Computed values

At the bond-order (force field) level, cinnabar-phase CdTe ((10-10) plane strained biaxially by +3%) shows a total energy per atom referenced to zero strain of 10.10 meV per atom and an average in-plane stress (σxx + σyy)/2 (tensile > 0) of 1.736 GPa. At the DFT-PBEsol level, TaWAl6 [P4/mmm] shows a density of states within about 0.2 eV of the Fermi energy of 0.595 states/eV per atom. At the PW91 level, a sheet of InBi2SbTe6 (remark: doubtful) shows an IP of 5.31 eV. According to PBE+D3(BJ), Bi2S [P-3m1] has a mean atomic volume of 28.5 A^3/atom. According to PBE+D3(BJ), AlBP2 [Amm2] has a ρ_calc of 2.215 g cm⁻³, a mean nearest-neighbour distance of 1.988 Å, a length of lattice vector a of 6.794 Å, a lattice parameter b of 3.476 Å, a unit cell dimension c of 19.00 Å and a mean first-shell distance at the P site of 1.981 Å. According to DFT-PBE, TaAl2 [Fm-3m] has a mean atomic volume of 20.5 A^3/atom. At the PBE+D3(BJ) level, ZrHf3S8 [P2/m] (remark: doubtful) shows an effective mass of electrons of 0.55 m₀. According to DFT-PBEsol, Sn3C2Ge [P3m1] (at 4 GPa) has a relative change in volume ΔV/V0 of -4.968 %. At the vdW-DF2 level, SnS [P63/mmc] shows a density of states within about 0.2 eV of the Fermi energy of 0.032 states/eV per atom, a Voigt–Reuss–Hill shear modulus of 21.87 GPa, a Young's modulus (Voigt–Reuss–Hill average) of 56.11 GPa and an energy relative to the Pnma phase of 96.21 meV per atom. In experiments on SnS (Pnma), the shear modulus is 23.1 GPa (at room temperature, from the speeds of sound, on a sintered polycrystal) and the Young's modulus is 39.6 GPa (ultrasonic pulse echo). At the TPSS level, NiFe2Ru [P4/mmm] (under 20 GPa pressure) shows a theoretical band gap Eg of 0.00 eV. According to PET-OMat-S+D3(BJ) (machine-learned potential), WMo3S8 [Imm2] has a mean atomic volume of 17.5 A^3/atom. At the GW (G0W0@PBE) level, ZrO2 [P42/nmc] (+2% biaxial strain in the (001) plane, other dimensions held) shows a theoretical band gap Eg of 5.09 eV. In the lab, unstrained ZrO2 (tetragonal, P42/nmc) shows a band gap of 5.78 eV (direct).